DFT results

According to r2SCAN+U, Gd₂W₄O₁₅ (No. 14) has a V/N of 16.3 Å³/atom.
According to r2SCAN, Sm₃GaO₆ (No. 36) has a V/N of 14.2 Å³/atom. Measurements on it find a volume of 14.28 Å³/atom (diffraction).
According to r2SCAN+rVV10, Sn₂O₃ (No. 148) has a V/N of 16.8 Å³/atom.
At the r2SCAN+rVV10 level, BiSbTeSe₂ (No. 160) shows a V/N of 30.0 Å³/atom.
At the r2SCAN+rVV10 level, MnGe₂Se₄ (No. 166) shows a V/N of 21.8 Å³/atom.
According to r2SCAN, Sc₂Ru (No. 140) has a V/N of 19.8 Å³/atom.
At the r2SCAN+rVV10 level, YCl3 (C2/m) shows a V/N of 30.0 Å³/atom. Experiment gives it a volume of 31.05 Å³/atom (diffraction).
According to r2SCAN, Y2Co5B4 (Fmmm) has a V/N of 11.2 Å³/atom.
According to r2SCAN, Ti₂Cu (No. 139) has a V/N of 15.2 Å³/atom.
At the r2SCAN+U level, Dy₃CoO₆ (No. 36) shows a V/N of 13.2 Å³/atom.
At the r2SCAN level, spinel CoCr₂O₄ (No. 227) shows a V/N of 10.3 Å³/atom. As measured, it has a volume of 10.34 Å³/atom (diffraction).
At the r2SCAN level, K₂ZnO₂ (No. 72) shows a V/N of 16.7 Å³/atom.